wurtzite indium monophosphide, uniaxial [0001] strain of +2.4% by GFN1-xTB (tight binding) => volume 27 Å^3/atom [observed: unstrained InP (F-43m): volume = 25.41 Å³/atom (diffraction)]
tetragonal Cd$_2$SeTe (P$\bar{4}$m2), (001) in-plane biaxial strain of -2.4%, no out-of-plane cell relaxation by PET-OMAD-S+D3(BJ) (machine-learned potential) (remark: without LO-TO splitting) => maximum zone-center phonon frequency (no LO-TO splitting) 200 cm⁻¹
chalcopyrite CGSe, 2 GPa by PBE => volume 23 Å^3/atom [observed: CuGaSe2 (I-42d) at ambient pressure: volume = 21.76 Å³/atom (293 K, diffraction)]
ZrSnSe4, sheet, -0.75% biaxial strain in its plane by PET-MAD-S 1.6 (machine-learned potential) => energy difference ΔE with respect to the unstrained lattice 1.151 meV/atom, average in-plane stress σ$_{2D}$ (+ tensile, − compressive) -0.586 N/m
tetragonal TiZrN$_2$ (P4/mmm), +1% biaxial strain parallel to (110) by PW91 => average DOS within approximately ±0.2 eV of the Fermi level 0.422 states/eV per atom, Fermi velocity averaged over the Fermi surface 7.208 10⁵ m/s
rhombohedral Mn$_3$Tb$_4$C$_6$ (R$\bar{3}$m) by PBE => formation enthalpy 0.4 eV atom⁻¹
rhombohedral AlSc$_2$YN$_4$ (R$\bar{3}$m) by PBEsol (remark: doubtful: the gap is so narrow that the bands may be crossed or inverted) => calculated minimum direct band gap 1.161 eV
tetragonal Cu$_2$SrO$_2$ (I4$_1$/amd) by SevenNet-l3i5 (machine-learned potential) => volume 15 Å^3/atom
trigonal InYN$_2$ (P$\bar{3}$m1) by PET-OMat-S (machine-learned potential) => minimum optical phonon frequency ω$_{min}$ at the Γ point (imaginary modes negative) 60.47 cm⁻¹
orthorhombic Pt$_2$TaSi$_3$ (Pmc2$_1$) by PBEsol => volume 15 Å^3/atom
monoclinic Al$_4$NbMo (P2) by optB86b-vdW => average DOS within approximately ±0.4 eV of the Fermi level 0.767 states/eV per atom
rhombohedral Mg$_2$GeHfO$_6$ (R3) by mBJ (remark: doubtful) => harmonic mean of the directional hole effective masses 1.642 m_0
orthorhombic SnGe$_2$SiO$_8$ (Pmmm), uniaxial [010] strain of -2% by HSE06@PBE => calculated electronic band gap 3.1 eV
YGa4N5 (R-3m) by PET-MAD-S 1.6 (machine-learned potential) => K$_0$ 226 GPa
AgCu (P4/mmm) by LDA => average DOS within approximately ±0.2 eV of the Fermi level 0.278 states/eV per atom, Fermi velocity averaged over the Fermi surface 10.18 10⁵ m/s
indium monoantimonide by RPBE => volume 38 Å^3/atom [observed: volume = 33.98 Å³/atom (diffraction)]
Pb6O (P-31c), -1% biaxial strain in the (0001) plane by PBEsol (remark: doubtful) => energy difference ΔE with respect to the unstrained lattice 0.875 meV/atom
orthorhombic chromium monoboride by PET-OMat-S (machine-learned potential) => volume 8 Å^3/atom [observed: volume = 8.50 Å³/atom (diffraction)]
rhombohedral Sn$_2$Si$_3$CGe$_4$ (R3m) by r²SCAN (remark: doubtful: it includes the strain energy of another functional's geometry) => formation enthalpy 0.4 eV atom⁻¹
MgAl3 (Cmmm), +1.5% biaxial strain in the (001) plane by PBE+D4 => average DOS within approximately ±0.2 eV of the Fermi level 0.374 states/eV per atom, mean in-plane stress σ$_∥$ (positive = tensile) 1.482 GPa
C15 BiAu$_2$, 0.5 GPa by TPSS => volume 21 Å^3/atom [observed: BiAu2 (Fd-3m) at ambient pressure: volume = 20.87 Å³/atom (diffraction)]
orthorhombic AgMo (Cmmm) by PBE => calculated density 10.29 g/cm^3, avg. NN distance r$_{NN}$ 2.661 Å, shortest bond length from Ag to its first coordination sphere 2.661 Å
trigonal HgAgI$_2$ (P3m1) by PBEsol (remark: without LO-TO splitting) => maximum zone-center phonon frequency (no LO-TO splitting) 120 cm⁻¹
rhombohedral NbZrCN (R3m) by WC (remark: doubtful: it includes the strain energy of another functional's geometry) => formation enthalpy -1.2 eV atom⁻¹
wurtzite beryllium monoxide (P6$_3$mc), uniaxial [0001] strain of -3% by PBEsol => energy difference ΔE with respect to the unstrained lattice 9.019 meV/atom, uniaxial stress (tension positive) -13.57 GPa
rhombohedral Mn$_2$NF (R$\bar{3}$m) by PBE (remark: not the ground state) => cell parameter a 3.095 Å, unit-cell parameter c 15.42 Å, calculated density 5.567 g/cm^3, avg. NN distance r$_{NN}$ 2.111 Å
face-centered cubic elemental cadmium by PBEsol (remark: doubtful) => Fermi velocity averaged over the Fermi surface 14.86 10⁵ m/s
cubic Al$_2$PdTi (Fm$\bar{3}$m), 4.5 GPa by r²SCAN (remark: doubtful) => magnetic moment per atom 0.5 μB per atom
CdSbSnBr (Pmmn), +1.5% uniaxial strain along [010] by SevenNet-l3i5 (machine-learned potential) => energy difference ΔE with respect to the unstrained lattice 0.518 meV/atom, uniaxial stress (tension positive) 0.369 GPa
orthorhombic strontium zirconium oxide (Pnma), uniaxial [010] strain of -0.75% by PBEsol => longest Zr–neighbour distance in the first coordination sphere 2.100 Å, mean ε$_{trans}$ 0.184 %
orthorhombic SnGe$_2$O$_6$ (C222) by HSE06@PBE => calculated minimum direct band gap 4.136 eV
GeF2 (Fm-3m) by PBEsol => minimum optical phonon frequency ω$_{min}$ at the Γ point (imaginary modes negative) -104.2 cm⁻¹, ⟨ε$_∞$⟩ 3.885, orientationally averaged refractive index in the long-wavelength limit 1.971, linear birefringence (e-ray index minus o-ray index) 0.000